Computed values

compound  space group  system  method  result  lab value
(10-12) Sc4ZrP5 surface  P6_3/mmc, #194  -  PBEsol  surface energy 1.48 J/m2  -
YReC2  P6_3/mmc, #194  -  r2SCAN  energy of formation -0.19 eV/atom  -
Cd3MnO4  Pm-3m, #221  -  r²SCAN+U  energy of formation -1.46 eV/atom  -
2H-tungsten disulfide  P6_3/mmc, #194  -  r²SCAN+rVV10  lattice thermal conductivity along a at 300 K by the Boltzmann equation in r2SCAN 201.21 W/(m K); lattice thermal conductivity along b at 300 K by the Boltzmann equation in r2SCAN 201.21 W/(m K); lattice thermal conductivity along c at 300 K by the Boltzmann equation in r2SCAN 3.88 W/(m K); free path beyond which half of the heat is carried at 300 K by the Boltzmann equation in r2SCAN 370.3 nm; mean lattice thermal conductivity with one isotope of each element at 300 K by the Boltzmann equation in r2SCAN 185.19 W/(m K); share of the heat-carrying phonons' scattering that is by four-phonon collisions at 300 K by the Boltzmann equation in r2SCAN 5.0 %  thermal conductivity = 124 W/(m K) (in the basal plane, 295 K), thermal conductivity = 1.7 W/(m K) (along c, 295 K)
HfZnGa2  P4/mmm  (100) surface  PBEsol  surface energy 1.53 J/m2  -
Ti3N  P6_322, #182  -  r2SCAN  energy of formation -1.08 eV/atom  -
FeNiBe2  P4/mmm, #123  -  r2SCAN  bulk modulus 169 GPa  -
In2SbN  Pna21  -  r2SCAN  bulk modulus 77 GPa  -
CdZnO2  Pna2_1, #33  -  r2SCAN  net moment 0.00 μB/atom  -
(103) CuBe2GaTe4 surface  I-4, #82  -  r2SCAN  surface energy 0.50 J/m2  -
ZnGa2SnP4  I-4, #82  -  r²SCANh  electronic permittivity 9.30; lowest optical vibration at Γ 97 cm⁻¹; highest vibration at Γ, with the longitudinal shift 394 cm⁻¹  -
ScAl4Ti5N10  P3m1  -  r2SCAN  net moment 0.00 μB/atom  -
Mg2InTaO6  R3, #146  temperature: 300  Boltzmann equation in PET-MAD, on a structure that the potential relaxed and DFT didn't  share of the lattice thermal conductivity that is tunnelling between modes at 300 K by the Boltzmann equation in a learned potential 3.59 %; share of the heat-carrying phonons' scattering that is by four-phonon collisions at 300 K by the Boltzmann equation in a learned potential 3.3 %; free path beyond which half of the heat is carried at 300 K by the Boltzmann equation in a learned potential 53.0 nm; lattice thermal conductivity along a at 300 K by the Boltzmann equation in a learned potential 8.26 W/(m K); lattice thermal conductivity along b at 300 K by the Boltzmann equation in a learned potential 8.26 W/(m K); lattice thermal conductivity along c at 300 K by the Boltzmann equation in a learned potential 9.67 W/(m K)  -
ZrIBr  Pnnm, #58  temperature: 900, bands: hse06, carriers: holes, doping: 19  strained cells' levels (r²SCAN, without spin-orbit coupling)  holes' deformation potential 0.6 eV  -
KBaHfNbO6  F-43m, #216  -  r2SCAN  density 6.59 g/cm³; energy above competing phases -7 meV/atom; cohesive energy 6.50 eV/atom  -
wurtzite beryllium sulfide  P6_3mc, #186  -  r²SCAN+rVV10  bulk modulus 99 GPa  BeS (F-43m): bulk modulus = 105 GPa
Pb3Bi2Te6  Fddd, #70  -  r²SCAN, of the electrons alone, at long wavelengths  birefringence 0.522; refractive index 5.645  -
Co8Ni  I4/mmm  -  r2SCAN  largest atomic moment 1.97 μB; magnetisation 1.87 T; size of the spin polarisation at Fermi level 63 %; lead of parallel spins over the best other order 201 meV per magnetic atom  -
Bi2Mn2O7  Fd-3m, #227  -  r²SCAN+U  energy of formation -1.60 eV/atom  -
kesterite-type Ag2ZnGeS4  -  -  r2SCAN  density 4.66 g/cm³; energy above competing phases -19 meV/atom; cohesive energy 3.33 eV/atom  Ag2ZnGeS4 (tetragonal): density = 4.6799 g/cm³ (calculated from X-ray cell)
Sn6As7P  C2  (010) surface  r²SCAN+rVV10  surface energy 0.64 J/m2  -
CrTiNbO6  P312, #149  -  HSE06  computed least direct gap 3.33 eV  -
Ba4Bi3HgO12  R-3, #148  -  r²SCAN+rVV10  width of the clear window above the lowest plasmon 0.59 eV; width of the hyperbolic range of photon energy 0.52 eV; chroma C* 3; lightness L* 49; redness a* 3; yellowness b* 0.0  -
Be4P2S  I-4m2, #119  -  TASK  computed excess of the least direct gap over the band gap in TASK 0.51 eV  -
CsPb2F6  Fm-3m  -  r²SCAN+rVV10, from the Fermi surface  mean plasma frequency 2.77 eV  -
NaSc2Se3  P-3m1, #164  spin-orbit: if heavy  r2SCAN  phonon-limited resistivity at 300 K along the best direction 44.86 μΩ cm; ratio of the highest to the lowest resistivity by direction 12.39; phonon-limited resistivity at 77 K by Ziman's formula in r2SCAN, with any correction for spin-orbit coupling 9.88 μΩ cm; rise of the phonon-limited resistivity with temperature at 300 K in r2SCAN, with any correction for spin-orbit coupling 0.362 % per K; Drude lifetime of the electrons at 300 K in r2SCAN, with any correction for spin-orbit coupling 9.0 fs; plasma energy in r2SCAN, with any correction for spin-orbit coupling 2.90 eV  -
RbBa4Zr4N8F  I4/mmm, #139  -  r2SCAN  energy of formation -1.66 eV/atom  -
LuAP (LuAP)  -  temperature: 300  r2SCAN  lattice thermal conductivity along c at 300 K by the Boltzmann equation in r2SCAN 11.56 W/(m K)  thermal conductivity = 11 W/(m K) (perovskite, single crystal, 298 K, undoped, approximate average of literature data)
BaSrHgGe  Imma  -  r2SCAN  free path beyond which half of the heat is carried at 300 K by the Boltzmann equation in r2SCAN 7.2 nm; share of the heat-carrying phonons' scattering that is by four-phonon collisions at 300 K by the Boltzmann equation in r2SCAN 14.5 %  -
La6Mg23Si  Fm-3m, #225  -  r2SCAN  share of the positive part of the expansion at 300 K that modes with a negative Grüneisen parameter cancel, by r2SCAN 0.00 %; mean linear thermal expansion at 300 K in the full quasi-harmonic approximation by r2SCAN 16.9 10⁻⁶/K; thermal pressure coefficient with every mode excited by r2SCAN 1.90 MPa/K  -
La2AlO4  I4/mmm  -  r2SCAN  energy of formation -3.41 eV/atom  -
(10-10) Y4Tc6RuRh surface  P-3m1, #164  -  r2SCAN  work function 2.99 eV  -